First-principles data

Within r²SCAN, C14 HfFe$_{2}$ is found to have an average volume per atom of 14.5 Å3/atom. Within r2SCAN+rVV10, KPr$_{3}$Te$_{4}$ (No. 194) is found to have an average volume per atom of 35.0 Å3/atom. Within r²SCAN, L12 CoNi$_{3}$ is found to have an average volume per atom of 10.7 Å3/atom. ZnV$_{3}$O$_{7}$ (No. 62) was studied in r2SCAN+U, where its average volume per atom equals 12.2 Å3/atom. γ-Fe$_{23}$C$_{6}$ was studied in r²SCAN, where its average volume per atom equals 10.0 Å3/atom. Within r2SCAN+rVV10, Rb$_{2}$LiScCl$_{6}$ (No. 225) is found to have an average volume per atom of 25.1 Å3/atom. Within r²SCAN, La$_{2}$Fe$_{2}$Se$_{5}$ (No. 36) is found to have an average volume per atom of 23.5 Å3/atom. Hf$_{3}$Ga$_{2}$ (No. 127) was studied in r²SCAN, where its average volume per atom equals 19.1 Å3/atom. YRu$_{2}$Ge$_{2}$ (No. 139) was studied in r²SCAN, where its average volume per atom equals 17.6 Å3/atom. Measurements on it find a volume of 17.56 Å³/atom (diffraction). HoPdGa2 (Cmcm) was studied in r²SCAN, where its average volume per atom equals 18.1 Å3/atom. TaVO$_{5}$ (No. 62) was studied in r2SCAN+rVV10, where its average volume per atom equals 16.3 Å3/atom. When it is measured, the volume is 16.19 Å³/atom (diffraction). Sc$_{5}$AsTe$_{5}$ (No. 12) was studied in r²SCAN, where its average volume per atom equals 26.4 Å3/atom. CoAuO$_{2}$ (No. 194) was studied in r²SCAN, where its average volume per atom equals 10.9 Å3/atom. Ti$_{2}$SnO$_{6}$ (No. 58) was studied in r2SCANh, where its average volume per atom equals 10.9 Å3/atom. Within r²SCAN, KCu2Se2 (I4/mmm) is found to have an average volume per atom of 21.4 Å3/atom. Experiment gives KCu2Se2 (Fmmm) a volume of 21.91 Å³/atom (diffraction). ZnGaPS (No. 160) was studied in r2SCAN+rVV10, where its average volume per atom equals 19.8 Å3/atom. Ag4Mn3O8 (R32) was studied in r²SCAN, where its average volume per atom equals 11.7 Å3/atom. YAlSe3 (Cmcm) was studied in r2SCAN+rVV10, where its average volume per atom equals 25.0 Å3/atom. Th6Mn23-type Y6Fe23 (Fm-3m) was studied in r²SCAN, where its average volume per atom equals 15.3 Å3/atom. Experimentally, it has a volume of 15.35 Å³/atom (diffraction). ZnSnF$_{4}$ (No. 2) was studied in HSE06, where its average volume per atom equals 14.3 Å3/atom. chalcopyrite ZnSnAs$_{2}$ was studied in r²SCAN, where its average volume per atom equals 25.3 Å3/atom. As measured, it has a volume of 25.04 Å³/atom (diffraction). Ba$_{2}$CaCoCr$_{2}$F$_{14}$ (No. 15) was studied in r2SCAN+U, where its average volume per atom equals 13.5 Å3/atom. Within rev-vdW-DF2, PrNdTe (No. 139) is found to have an average volume per atom of 30.0 Å3/atom. Within r2SCANh, Cu$_{2}$HgGeSeS$_{3}$ (No. 8) is found to have an average volume per atom of 20.6 Å3/atom. Sr7Au5 (C2/m) was studied in r2SCAN+rVV10, where its average volume per atom equals 34.2 Å3/atom. LaSc$_{2}$O$_{4}$ (No. 63) was studied in r²SCAN, where its average volume per atom equals 12.7 Å3/atom. LuHf5Si4 (Amm2) was studied in r²SCAN, where its average volume per atom equals 18.5 Å3/atom. Within r2SCAN+rVV10, Ga$_{3}$S (No. 166) is found to have an average volume per atom of 18.0 Å3/atom. Within r²SCAN, SmMgAl4 (F-43m) is found to have an average volume per atom of 19.9 Å3/atom. ZnAl2 (P-3m1) was studied in r2SCAN+D4, where its average volume per atom equals 15.3 Å3/atom. NaCl-type PaAs was studied in r²SCAN, where its average volume per atom equals 24.1 Å3/atom. elpasolite Cs$_{2}$NaBiCl$_{6}$ was studied in r²SCAN, where its average volume per atom equals 32.2 Å3/atom. When Cs2NaBiCl6 (Fm-3m) is measured, the volume is 31.87 Å³/atom (298 K, diffraction).